* Pd3S in Cmcm, -1.5% uniaxial strain along [100]: HSE06 theoretical band gap 0.00 eV
* AuCuIn2Ni2 in #65, -1.5% uniaxial strain along [001]: PBEsol volume 16.6 Å³ per atom
* Heusler Co2FeGe, -1% biaxial strain in the (001) plane: PBEsol density 9.108 g/cm³, mean distance to the nearest neighbour 2.444 Å, shortest distance from Co to its first shell of neighbours 2.444 Å, longest distance from Co to its first shell of neighbours 2.444 Å, strain normal to the (001) plane 1.702 %
* Mo2VSi2 in P4/mbm, -2.4% biaxial strain in the (001) plane: LDA density of states within about 0.2 eV of the Fermi level 0.854 states/eV per atom
* Pt2SSe5Sn in #8, on the lattice of TiPt2SSe5: r2SCAN+D3(BJ) mean distance to the nearest neighbour 2.471 Å, mean distance from the Sn site to its 6 nearest neighbours 2.607 Å
* AgCu2Sn4 in #166: MS2 density of states within about 0.2 eV of the Fermi level 0.405 states/eV per atom
* Cd3SSe2 in #156, +1.2% uniaxial strain along [0001]: PBEsol energy relative to the unstrained cell 0.684 meV/atom, uniaxial stress, positive in tension 0.758 GPa
* Ir4Mg3Si in #139, on the lattice of Ir4Zn3Si: PBEsol density of states within about 0.2 eV of the Fermi level 0.328 states/eV per atom, shear modulus (Hill average) 125.9 GPa, Young's modulus (Hill average) 322.4 GPa, elastic constant C11 430.7 GPa, elastic constant C12 149.3 GPa, elastic constant C13 168.9 GPa
* MgTiH6 in R-3: PBEsol+DMFT largest lasting moment of a d shell in the paramagnet 0.114 μB, largest instantaneous moment of a d shell 1.370 μB, mass enhancement of the quasiparticles 1.170
* CdHg4S2Se3 in Imm2: PBEsol formation energy -0.26 eV per atom
* BaSn2Te3 in P-3m1, P3m1 order with 17% unlike pairs: HSE06 density 5.844 g/cm³, mean distance to the nearest neighbour 3.280 Å, lattice constant a 4.652 Å, lattice constant c 22.97 Å
* GeO in P63mc: r2SCAN+rVV10 (remark: doubtful: the cell is unstable against strain in DFT) elastic constant C11 30.46 GPa, elastic constant C12 101.0 GPa, elastic constant C13 11.49 GPa, elastic constant C33 32.48 GPa, elastic constant C44 14.57 GPa
* Ti2Si2O7 in C2/m, on the lattice of Sc2Si2O7: vdW-DF-cx density of states within about 0.4 eV of the Fermi level 0.495 states/eV per atom, spin polarisation near the Fermi level 95.72 %, largest spin moment on one atom 0.933 μB
* CdCu7 in #225, at 10 GPa: optB88-vdW density of states within about 0.2 eV of the Fermi level 0.301 states/eV per atom
* AlFe2GaRh2Ti2 in #115: HSE06 bulk modulus 216 GPa
* Mg3N2 in P-3m1, +1.5% biaxial strain in the (11-20) plane: r2SCANh theoretical band gap 2.85 eV; vs expt.: unstrained Mg3N2 (Ia-3): band gap = 2.8 eV
* CuMo2O8Zn in #2: r²SCAN largest spin moment on one atom 0.650 μB
* Mn4MoTi in #216: HSE06 theoretical band gap 0.00 eV
* Fe3Au8 in C2/m: PBEsol volume 15.7 Å³ per atom
* C10H14N4O3 in #2: r2SCAN+D3(BJ) (remark: doubtful: the cell isn't fully relaxed) volume 9.2 Å³ per atom; vs expt.: volume = 9.83 Å³/atom (298 K, diffraction)
* AlGa2N2P in #44: r²SCAN longest distance from Ga to its first shell of neighbours 2.026 Å
* As2AuPt in #164: r²SCAN formation energy -0.09 eV per atom
* GeN8Si5 in #82: GW (G₀W₀@r2SCAN) theoretical band gap 5.35 eV
* S5Sn3Te3Zr in #156, at 0.5 GPa: r2SCAN+D3(BJ) density of states within about 0.4 eV of the Fermi level 0.216 states/eV per atom
* VNiAs in Pnma: PBEsol lattice constant a 6.009 Å, lattice constant b 3.568 Å, lattice constant c 7.041 Å, density 8.120 g/cm³, mean distance to the nearest neighbour 2.356 Å
* Ge2MgO7Ti in #5: r²SCAN formation energy -2.48 eV per atom
* Hf6TaZr in #38: HSE06 theoretical band gap 0.00 eV
* Al6Fe5 in #71, -0.5% biaxial strain in the (010) plane: PET-OMat-S (machine-learned potential) energy relative to the unstrained cell 0.433 meV/atom, mean in-plane stress, positive in tension -1.072 GPa
* BaRh2Sn in #194: v2-sregTM density of states within about 0.2 eV of the Fermi level 0.675 states/eV per atom
* Fe3N2 in I4/mmm, spins alternating (100) planes: vdW-DF (remark: doubtful: it includes the strain energy of another functional's geometry) energy relative to the ferromagnetic start 9.31 meV per Fe atom
* Co2In3Mn in #123: HSE06 (remark: doubtful) elastic constant C11 76.66 GPa, elastic constant C12 62.33 GPa, elastic constant C13 50.67 GPa, elastic constant C33 71.48 GPa, elastic constant C44 -2.00 GPa
* Ni7Sb in #187: PBEsol magnetic moment 0.22 μB per atom